Computed values

| crystal | space group | system | functional | remark | volume [Å³ per atom] | measured |
|---|---|---|---|---|---|---|
| cubic CdMoTa2 | Fm-3m, no. 225 | - | PET-MAD-S 1.6 (machine-learned potential) | - | 17.6 | - |
| rhombohedral AsKO2 | R-3m, no. 166 | - | PBE | - | 14.7 | AsKO2 (Pbcm): volume 18.03 Å³/atom (diffraction) |
| rhombohedral BiIn2P | R3m, no. 160 | - | PBE | - | 33.2 | - |
| rhombohedral As2Cu4K | R-3m, no. 166 | (0001) in-plane biaxial strain of +3% | PW91 | - | 19.2 | - |
| orthorhombic InN3Sc2 | Immm, no. 71 | - | LDA | - | 11.4 | - |
| orthorhombic KNaNbO6Ta | Pmmm, no. 47 | - | PBE | - | 12.8 | - |
| rhombohedral AgF4Lu | R-3m, no. 166 | - | optB88-vdW | - | 14.2 | - |
| NaMgAs | P4/nmm | - | LAK | - | 23.1 | volume 23.26 Å³/atom (diffraction) |
| rock-salt HfN | - | - | LDA | - | 11.1 | volume 11.53 Å³/atom (diffraction) |
| monoclinic Al2Ga2PSb3 | Pm, no. 6 | (001) in-plane biaxial strain of +0.75% | PBEsol | - | 26.9 | - |
| trigonal ordered Sn0.25Ge0.75 | P3m1, no. 156 | (0001) in-plane biaxial strain of -0.8% | GFN1-xTB (tight binding) | - | 25.9 | - |
| tetragonal Mo6TaTi | P4/mmm, no. 123 | - | EAM (force field) | - | 16.0 | - |
| rhombohedral FeNi | R-3m, no. 166 | - | PBEsol | - | 10.8 | FeNi (P4/mmm): volume 11.49 Å³/atom (diffraction) |
| olivine LiMnO4P | - | [001] axis strained uniaxially by +1.5% | PET-OMat-S (machine-learned potential) | not the ground state | 11.2 | unstrained LiMnO4P (Pnma): volume 10.81 Å³/atom (diffraction) |
| wurtzite AlSb | - | - | r2SCAN | - | 29.6 | AlSb (F-43m): volume 28.86 Å³/atom (diffraction) |
| orthorhombic BaCuO2 | Cmcm, no. 63 | - | PBE | - | 17.5 | - |
| rhombohedral FePt | R-3m, no. 166 | ↑↓↑↓ spin stacking of (11-20) planes | PBEsol | - | 13.5 | FePt (P4/mmm): volume 13.80 Å³/atom (diffraction) |
| cubic Si | Ia-3, no. 206 | - | PBEsol | - | 18.0 | volume 18.26 Å³/atom (diffraction) |
| NbMoN2 | P-6m2 | at 10 GPa | MACE-MPA-0 (machine-learned potential) | - | 10.2 | - |
| rhombohedral ordered Mg0.2Zn0.8O | R3m, no. 160 | (0001) in-plane biaxial strain of +3% | PBE | - | 12.8 | - |
| kieserite-type H2MgO5Se | - | [010] axis strained uniaxially by +3% | PBE | - | 11.4 | - |
| trigonal CdS2Se2Zn3 | P3m1, no. 156 | - | Stillinger-Weber (force field) | - | 22.4 | - |
| CuSe | P42/mmc | - | PBEsol | - | 20.8 | CuSe (P63/mmc): volume 19.31 Å³/atom (diffraction) |
| rhombohedral CdSeTeZn | R3m, no. 160 | - | PBEsol | - | 28.0 | - |